The (100) surface of NiZnAs2Te2 (Pmn21) (8.7 Å film) was studied in DFT-PBEsol, where its work function equals 4.53 eV.
Within DFT-r2SCAN, the Sn_As defect (next to 1 Al and 3 In) in ordered In0.5Al0.5As (R3m) (x_Sn = 25%) (remark: doubtful) is found to have a net spin moment of the cell of 0.306 μB and a largest spin moment on one atom of 0.119 μB.
B substituting for Ge (site 3 of 6) in Ge6SiC (P3m1) (1 in 24) was studied in DFT-PBEsol, where its density of states within about 0.4 eV of the Fermi level equals 0.119 states/eV per atom.
Within DFT-r2SCAN, the (001) surface plane of lithium nitride hydride (Li4NH) (I4_1/a) (7.4 Å slab) is found to have a surface energy of 0.89 J/m².
The (11-20) surface plane of PdNi (R-3m) (6.7 Å slab) was studied in DFT-PBE, where its mean distance to the nearest neighbour equals 2.520 Å, its distance between the film's outermost nuclei equals 5.444 Å and its shortest distance between two atoms equals 2.406 Å.
Within MACE-MPA-0 (machine-learned potential), CoFe (R-3m) is found to have a volume of 11.6 Å³ per atom. When CoFe (Pm-3m) is measured, the volume is 11.66 Å³/atom (diffraction).
Within DFT-PBE, the (0001) surface plane of hexagonal close-packed lutetium (13.7 Å slab) is found to have a work function of 3.33 eV. Experiment gives Lu (P63/mmc) a work function of 3.3 eV (experimental value quoted from Michaelson's 1977 compilation).
Within PET-OMat-S (machine-learned potential), the (100) surface plane of wurtzite-derived magnesium germanium nitride (8.2 Å slab) is found to have a surface energy of 1.58 J/m².
Within DFT-PBEsol, Ti2PBr (P-6m2) (remark: doubtful: the average over energy may be far from the value at the Fermi level itself, and can even change the other way) is found to have a density of states within about 0.4 eV of the Fermi level of 0.431 states/eV per atom.
Within PET-MAD-S 1.6 (machine-learned potential), the (11-20) surface of Sn2SSe (R-3m) (4.2 Å film) is found to have a surface energy of 0.12 J/m².
The (001) surface plane of cadmium metastannate (CdSnO3) (C2/m) (14.1 Å slab) was studied in DFT-PBEsol, where its mean distance to the nearest neighbour equals 2.061 Å, its distance between the film's outermost nuclei equals 12.91 Å and its shortest distance between two atoms equals 2.002 Å.
Within DFT-PBE, CaAgAs (P-62m) is found to have an energy of formation of -0.78 eV per atom.